YNi4Ga [Cmmm, no. 65] / DFT-PBEsol (remark: without LO-TO splitting) / maximum zone-center phonon frequency (no LO-TO splitting) 321 cm⁻¹
PdAgO2 [Pmmm, no. 47] / DFT (r2SCAN) (remark: without LO-TO splitting) / maximum zone-center phonon frequency (no LO-TO splitting) 545 cm⁻¹
Ba2LaZrO6 [C2/m, no. 12], at 12 GPa / DFT-PBEsol (remark: without LO-TO splitting) / maximum zone-center phonon frequency (no LO-TO splitting) 742 cm⁻¹
rhombohedral BaBiO3, +2.25% biaxial strain in the (11-20) plane / DFT-PBEsol (remark: doubtful: the cells may differ in a second way, such as a distortion that only some of them made, so their differences needn't come from the stated change; without LO-TO splitting) / maximum zone-center phonon frequency (no LO-TO splitting) 470 cm⁻¹ [measured: unstrained BaBiO3 (monoclinic distorted perovskite, C2/m): highest zone-centre phonon 570 cm⁻¹ (Raman scattering)]
RbZn2AlS4 [I-42m, no. 121] / PET-MAD-S 1.6+D3(BJ) (machine-learned potential) (remark: without LO-TO splitting) / maximum zone-center phonon frequency (no LO-TO splitting) 465 cm⁻¹
ordered PtSi0.25Ge0.75 [Pmm2, no. 25], on the lattice of Sn4SiGe3 / DFT (r2SCAN) (remark: without LO-TO splitting) / maximum zone-center phonon frequency (no LO-TO splitting) 268 cm⁻¹
FrFeF6 [R-3], on the lattice of FrOsF6 / DFT-PBEsol (remark: without LO-TO splitting) / maximum zone-center phonon frequency (no LO-TO splitting) 662 cm⁻¹
CsCl-type CoGa, +1% biaxial strain in the (111) plane / DFT-PBEsol (remark: without LO-TO splitting) / maximum zone-center phonon frequency (no LO-TO splitting) 250 cm⁻¹
MgHg3S2Te2 [R3m], +2% biaxial strain in the (0001) plane / DFT-PBEsol (remark: without LO-TO splitting) / maximum zone-center phonon frequency (no LO-TO splitting) 268 cm⁻¹
As2Se3 [P-3m1, no. 164] / MACE-MPA-0+D3(BJ) (machine-learned potential) (remark: without LO-TO splitting) / maximum zone-center phonon frequency (no LO-TO splitting) 264 cm⁻¹
Ti4Pt4PbSi3 [I-42m, no. 121] / PET-OMAD-S (machine-learned potential) (remark: without LO-TO splitting) / maximum zone-center phonon frequency (no LO-TO splitting) 361 cm⁻¹
MgLaCu2 [Fm-3m], +1.2% biaxial strain in the (111) plane / optB88-vdW (remark: without LO-TO splitting) / maximum zone-center phonon frequency (no LO-TO splitting) 229 cm⁻¹
TaRu5 [Cmmm, no. 65] / DFT (r2SCAN) (remark: without LO-TO splitting) / maximum zone-center phonon frequency (no LO-TO splitting) 241 cm⁻¹
Ca3CoC4 [C2/m], +0.5% biaxial strain in the (100) plane / PET-OMat-S (machine-learned potential) (remark: doubtful: it relaxed to a cell whose proportions differ from the given one's by over 8%; without LO-TO splitting) / maximum zone-center phonon frequency (no LO-TO splitting) 1633 cm⁻¹
Au4H4SeS3 [Cm, no. 8], -2.4% biaxial strain in the (100) plane, other dimensions held / rVV10 (remark: without LO-TO splitting) / maximum zone-center phonon frequency (no LO-TO splitting) 2392 cm⁻¹
TaFe2Rh [I4/mmm, no. 139], on the lattice of CrFe2Rh / MACE-MPA-0 (machine-learned potential) (remark: without LO-TO splitting) / maximum zone-center phonon frequency (no LO-TO splitting) 251 cm⁻¹
Cs3RbCu2P2 [Pm, no. 6], -3.6% biaxial strain in the (100) plane, other dimensions held / DFT (r2SCAN) (remark: without LO-TO splitting) / maximum zone-center phonon frequency (no LO-TO splitting) 356 cm⁻¹
InGaV2O8 [C2/m] / SevenNet-l3i5 (machine-learned potential) (remark: without LO-TO splitting) / maximum zone-center phonon frequency (no LO-TO splitting) 898 cm⁻¹
RbMgP [P4/nmm] / DFT-PBEsol (remark: without LO-TO splitting) / maximum zone-center phonon frequency (no LO-TO splitting) 334 cm⁻¹
PbSiGe6 [I-4, no. 82] / DFT (r2SCAN) (remark: without LO-TO splitting) / maximum zone-center phonon frequency (no LO-TO splitting) 363 cm⁻¹
Sr2Au3Ge [R-3m, no. 166] / HISS (remark: without LO-TO splitting) / maximum zone-center phonon frequency (no LO-TO splitting) 146 cm⁻¹
BaSi2 [P4332], -2.4% biaxial strain in the (001) plane / PBEsol+D3(BJ)-ATM+SOC (remark: without LO-TO splitting) / maximum zone-center phonon frequency (no LO-TO splitting) 414 cm⁻¹ [measured: BaSi2 (orthorhombic, Pnma): highest zone-centre phonon 486 cm⁻¹ (film, Raman microscopy)]
Si4GeSn3 [P2], -1.2% uniaxial strain along [001] / DFT-PBEsol (remark: without LO-TO splitting) / maximum zone-center phonon frequency (no LO-TO splitting) 419 cm⁻¹
Ti3CuB4 [Pmmm, no. 47] / DFT-PBEsol (remark: without LO-TO splitting) / maximum zone-center phonon frequency (no LO-TO splitting) 879 cm⁻¹